We ran r2SCAN on WRh6Pt [C2/m] (remark: metallic, and in good metals electrons carry most of the heat) and found that its bulk over shear modulus is 1.95, its longitudinal sound speed is 5.75 km/s, its transverse sound speed is 3.17 km/s, its mean sound speed is 3.54 km/s, its Debye temperature is 435 K and its minimum lattice thermal conductivity is 1.2 W/(m K). We ran r2SCAN+rVV10 on rhombohedral PtIrTe₆ [R3̄] and found that its nearest neighbours (Ir–Te) is 2.65 Å and its nearest neighbours (Pt–Te) is 2.70 Å. We ran r2SCAN+rVV10 on triclinic C₁₂H₃₃F₁₂N₆NaO₁₂Si₂ [P1̄] and found that its shear modulus is 11.4 GPa, its Young's modulus is 30.2 GPa, its Poisson ratio is 0.33, its density is 1.97 g/cm³, its hydrostatic bulk modulus is 27.2 GPa and its universal anisotropy index is 1.3. We ran r2SCAN on LaPd4In6 [I-42m] and found that its resistivity times mean free path along worst axis is 37.7 ×10⁻¹⁶ Ω m². We ran r2SCAN on orthorhombic Rh₅Sn [Cmmm] and found that its mean Bader charge (Rh) is -0.18 e and its mean Bader charge (Sn) is 0.90 e. Experiment gives LaCoPO (P4/nmm) a band gap of 0 eV (metallic, no gap). We ran HSE06 on LaCoPO [P4/nmm] and found that its theoretical band gap is 0.00 eV. When Ca2Cu5Zn5 [Pmmm] is calculated with r2SCAN, the mean Bader basin volume (Ca) is 13.7 Å³, the mean Bader basin volume (Cu) is 16.6 Å³ and the mean Bader basin volume (Zn) is 15.9 Å³. We ran r2SCAN+rVV10 on rhombohedral CsZn₂ScBr₈ [R3̄] and found that its volume is 30.3 Å³/atom.